First-principles data

r2SCAN+rVV10, averaged at 300 K gives Al(SO4)F (No. 2) an avg. mh* of 5.39 m0.

r2SCAN+rVV10, averaged at 300 K gives tetragonal NaTaO3 (No. 127) an avg. mh* of 1.83 m0.

r2SCAN, averaged at 300 K, over all directions predicts that 2H-CuAlO2 has an avg. mh* of 3.41 m0. Experimentally, CuAlO2 (delafossite 3R, R-3m) has a hole mass of 0.6 m_e (single crystal, in the basal plane, 300 K, ARPES).

r2SCAN, averaged at 300 K, over all directions gives the terbium silver telluride TbAgTe2 (No. 113) an avg. mh* of 0.46 m0.

r2SCAN+rVV10, without spin-orbit coupling, averaged at 300 K, over all directions gives BiScS3 (Pnma) an avg. mh* of 1.16 m0.

r2SCAN+rVV10, without spin-orbit coupling, averaged at 300 K, over all directions predicts that the cadmium zinc selenide Cd2ZnSe3 (No. 9) has an avg. mh* of 0.75 m0.

r2SCAN, without spin-orbit coupling, averaged at 300 K, over all directions predicts that Ruddlesden–Popper Ba3Sn2O7 has an avg. mh* of 3.53 m0.

r2SCAN+rVV10, averaged at 300 K predicts that Li2SiF6 (No. 150) has an avg. mh* of 18.31 m0.

r2SCAN+rVV10, averaged at 300 K gives ZnAl4As4Se (No. 160) an avg. mh* of 0.86 m0.

r2SCAN+rVV10, averaged at 300 K predicts that alpha-Na2MoO4 has an avg. mh* of 7.88 m0.

r2SCAN, averaged at 300 K, over all directions predicts that Sr16Ge16O47S (No. 139) has an avg. mh* of 1.82 m0.

r2SCAN+rVV10, averaged at 300 K gives the calcium zinc sulfide Ca2ZnS3 (No. 9) an avg. mh* of 0.93 m0.

r2SCAN, averaged at 300 K, over all directions gives the copper magnesium gallium sulfide CuMg2GaS4 (No. 121) an avg. mh* of 3.72 m0.

r2SCAN, averaged at 300 K, over all directions predicts that Ba5Sb2O2 (No. 12) has an avg. mh* of 2.12 m0.

r2SCAN+rVV10, averaged at 300 K gives ilmenite-type ZnSnO3 (R-3) an avg. mh* of 3.40 m0.

r2SCAN+rVV10, averaged at 300 K predicts that γ-In2Se3 has an avg. mh* of 2.20 m0.

r2SCAN+rVV10, averaged at 300 K predicts that BiCdS2Cl (No. 62) has an avg. mh* of 2.25 m0.

r2SCAN+rVV10, without spin-orbit coupling, averaged at 300 K, over all directions gives the yttrium bismuth sulfide Y3BiS6 (No. 11) an avg. mh* of 2.10 m0.

r2SCAN+rVV10, without spin-orbit coupling, averaged at 300 K, over all directions predicts that the calcium tungsten oxide Ca3WO6 (No. 148) has an avg. mh* of 5.13 m0.

r2SCAN+rVV10, averaged at 300 K predicts that the barium sulfide BaS3 (No. 113) has an avg. mh* of 1.51 m0.

r2SCAN+rVV10, averaged at 300 K gives cubic HfW2O8 an avg. mh* of 6.95 m0.

r2SCAN+rVV10, without spin-orbit coupling, averaged at 300 K, over all directions gives the praseodymium copper sulfide PrCuS2 (No. 14) an avg. mh* of 0.69 m0.

r2SCAN+rVV10, without spin-orbit coupling, averaged at 300 K, over all directions gives BiCd2O2(AsO4) (No. 36) an avg. mh* of 9.63 m0.

r2SCAN+rVV10, averaged at 300 K gives the zinc beryllium oxide Zn3BeO4 (No. 121) an avg. mh* of 1.68 m0.

r2SCAN, without spin-orbit coupling, averaged at 300 K, over all directions gives the barium tantalum oxide BaTa2O6 (No. 55) an avg. mh* of 2.22 m0.

r2SCAN+rVV10, averaged at 300 K gives the rubidium aluminum oxide RbAlO2 (No. 227) an avg. mh* of 2.00 m0.

r2SCAN+rVV10, averaged at 300 K gives the strontium magnesium titanium oxide Sr2MgTi3O9 (No. 123) an avg. mh* of 1.92 m0.

r2SCAN, without spin-orbit coupling, averaged at 300 K, over all directions gives the magnesium zinc telluride MgZn2Te3 (No. 9) an avg. mh* of 0.64 m0.

r2SCAN+rVV10, averaged at 300 K gives the mercury beryllium selenide HgBe2Se3 (No. 43) an avg. mh* of 0.69 m0.

r2SCAN+rVV10, without spin-orbit coupling, averaged at 300 K, over all directions predicts that the calcium molybdenum oxide Ca3MoO6 (No. 148) has an avg. mh* of 5.15 m0.

a calculation of effective masses (r2SCAN on HSE06's structure, without spin-orbit coupling) predicts that the barium silver tin sulfide BaAg2SnS4 (No. 23) has an avg. mh* of 0.52 m0, an effective hole mass mh* along the direction of smallest mass of 0.39 m0, a mh* along the heaviest direction of 0.87 m0, a m*_DOS,h of 0.53 m0, a VB1–VB2 splitting at the VBM of 1.68 eV and a minimum energy spacing between the highest and second-highest valence bands near the band edge of 1.55 eV.

r2SCAN+rVV10, averaged at 300 K predicts that the barium zinc oxide BaZn2O3 (No. 36) has an avg. mh* of 2.65 m0.